Computed values

We ran HSE06 on C substituting for N in H6AsNO4 [I-42d] (1 in 4) and found that its total spin moment per cell is 1 μ_B.

We ran rMS-RPBEl on hexagonal MnFeP [P-62m] and found that its density of states within about 0.4 eV of the Fermi energy is 0.405 states/eV per atom, its spin polarisation near the Fermi level is -30.09 % and its largest local magnetic moment (spin contribution) is 3.092 μ_B. As measured, MnFeP (Pnma) has an ordered moment of 2.6 μB (for Mn).

We ran evGW0@r²SCAN on a neutral Cr vacancy (VCr) in RbCrC2O6 [R-3] (40-atom cell) and found that its calculated largest gap near E_F is 2.343 eV.

We ran OFR2 on a neutral Al antisite on the Nb site (AlNb) in Ta2NbAl9 [I4/mmm] (48-atom cell) and found that its density of states within about 0.4 eV of the Fermi energy is 0.262 states/eV per atom.

We ran rSCAN on the (11-20) surface of B2PSb [R3m] (5.2 Å film) (remark: doubtful) and found that its WF is 5.57 eV.

When the (100) surface of La2OSe2 [Cmc2_1] (8.3 Å film) is calculated with r²SCAN, the conduction band minimum below the vacuum level is 2.36 eV.

When Cs2CuAgO2 [Fmmm] is calculated with vdW-DF3-opt1, the ΔE_mix vs. I4/mmm CsAgO and I4/mmm CsCuO is -6.646 meV atom⁻¹.

When Li3NbO4 [I-43m] is calculated with LDA (remark: doubtful: it includes the strain energy of another functional's geometry), the heat of formation is -2.88 eV/atom.

When Bi at the Ta position (BiTa) (site 2 of 2) in Ta3W4Mo [P4/mmm] (1 in 12) is calculated with r²SCAN+SOC (remark: doubtful: it includes the strain energy of another functional's geometry), the ΔE_sub is 3.76 eV.

When CaMg14Hf [P-6m2] is calculated with r²SCAN+SOC, the density of states within about 0.4 eV of the Fermi energy is 0.519 states/eV per atom.

We ran r²SCAN on a neutral Co-on-Rh antisite in RhCo3N [Pm-3m] (40-atom cell, from the pure elements) and found that its E_form is 0.19 eV.

When the (010) surface of TaPt2 [Immm] (9.8 Å film) is calculated with r²SCAN, the E_surf is 3.08 J m⁻².